Computed values

| compound | space group | system | theory | remark | result | experiment |
|---|---|---|---|---|---|---|
| monoclinic HfSnS4 | #10 | - | r²SCAN+D3(BJ) | - | E_f -1.2 eV atom⁻¹ | - |
| orthorhombic LaSO | #64 | - | r2SCAN | - | lattice constant a 13.25 Å; unit-cell parameter b 5.944 Å; lattice constant c 5.939 Å; ρ 5.309 g/cm³; average nearest-neighbor distance ⟨dNN⟩ 2.289 Å; closest atom–atom distance 2.093 Å | a = 13.215, b = 5.943, c = 5.938 Å (diffraction, on the paper's own axes) |
| Pb2SnTiO6 | P4mm | neutral Pb-on-Sn antisite, 40-atom cell, from the pure elements | r²SCAN+SOC | doubtful: it includes the strain energy of another functional's geometry | formation enthalpy 3.2 eV | - |
| B20 NiSi | P213 | (001) surface, 6.7 Å film | r2SCAN | - | E_vac − EF 4.7 eV | NiSi (Pnma): work function 4.82 eV |
| trigonal Mo2SSe3 | #156 | niobium substitutional on molybdenum (next to 6 Se), 25% Nb substitution | PBE+D3(BJ) | - | theoretical energy separation between the highest filled and lowest empty states 0.000 eV | - |
| Bi2InSbTe3Se3 | - | neutral indium on the tellurium site (next to 2 Bi, 2 In and 2 Sb) in a sheet, 20 atoms per supercell, pure elements as reference | SevenNet-l3i5 (machine-learned potential) | - | formation enthalpy 1.0 eV | - |
| tetragonal ZrTi2N3 | #139 | neutral zirconium vacancy defect, 30 atoms per supercell, pure elements as reference | r²SCAN+D3(BJ) | - | formation enthalpy 3.4 eV | - |
| Fe5ZnO8 | F-43m | neutral Fe vacancy (6-fold site), 28-atom cell | PBEsol | - | spin polarization P close to the Fermi level -38.68 %; net spin magnetic moment per cell 15.91 μB; largest on-site spin moment 3.655 μB | - |
| GaInSb2 | P3m1 | - | PBE | - | electronic density of states near the Fermi level (within about 0.4 eV) 0.033 states/eV per atom | - |
| Ga2SeS | - | sheet | LDA | - | EA 4.2 eV | - |
| trigonal CdZnSSe | #156 | neutral sulfur on the selenium site, biaxially strained by +1% in the (0001) plane (ordered-cell indices), supercell of 36 atoms, chemical potentials of the pure elements | rVV10 | doubtful: it includes the strain energy of another functional's geometry | formation enthalpy -0.3 eV | - |
| hausmannite (Mn3O4) | - | cadmium substitutional on manganese (site 1 of 2), substitution level 1/12 | revPBE | not the ground state | substitutional energy 0.9 eV | - |
| simple cubic Ge | - | neutral monovacancy, 32 atoms per supercell, pure elements as reference | GFN1-xTB (tight binding) | - | formation enthalpy -0.1 eV | Ge (Fd-3m): vacancy formation energy 2.01 eV |
| Mg5AlIn | C2/m | - | PET-MAD-S 1.6 (machine-learned potential) | doubtful | enthalpy of mixing ΔH_mix from the C2/m end members Mg5In2 and Mg5Al2 -0.550 meV atom⁻¹ | - |
| AgBiPCl | - | sulfur substitutional on phosphorus in a sheet, in-plane strain εxx = εyy = +1%, 25% S | PBEsol | doubtful | theoretical maximum bandgap in the neighbourhood of the Fermi energy 0.311 eV | - |
| GaSe | - | sheet | r2SCAN | - | VBM depth below vacuum 6.0 eV | - |